Computed values

GeSi7 (Pmm2) | Tersoff (force field) | lowest optical-branch frequency at the BZ center (negative for an imaginary mode) 137.0 cm^-1
LaO8Ta2Y (P2) | LDA | lattice parameter a 5.167 Å | length of lattice vector b 5.487 Å | c-axis lattice parameter 5.344 Å | mass per unit volume 7.924 g/cm³ | nearest-neighbor distance averaged over all atoms 1.983 Å | β (conventional cell) 96.92 °
Sr2YFe4O8 (Cmmm) | PBE+U | total magnetic moment per atom 0.07 μ_B/atom
CoSiV (F-43m), ε_biax = -3% in the (001) plane, all other strains zero | PBEsol (remark: without LO-TO splitting) | highest optical phonon frequency at Γ 418 cm^-1
CaFe2O6Sr (P4/mmm) | PBE | formation energy -1.98 eV/atom
CoAl2 (I4/mmm) | PBE | mean density of states in a window of roughly ±0.2 eV centred on E_F 0.493 states/eV per atom | average Fermi velocity 3.210 10⁵ m/s | Hill-averaged shear modulus G_H 64.97 GPa | polycrystalline Young's modulus (Hill) 169.2 GPa | c11 171.9 GPa | c12 146.3 GPa
fcc cesium | PBE+D4 | V/N 119.3 A^3/atom [experimental value: Cs (Im-3m): volume = 110.45 Å³/atom (5 K, diffraction)]
AlW (P-6m2) | PET-OMat-S (machine-learned potential) | lowest optical-branch frequency at the BZ center (negative for an imaginary mode) 180.7 cm^-1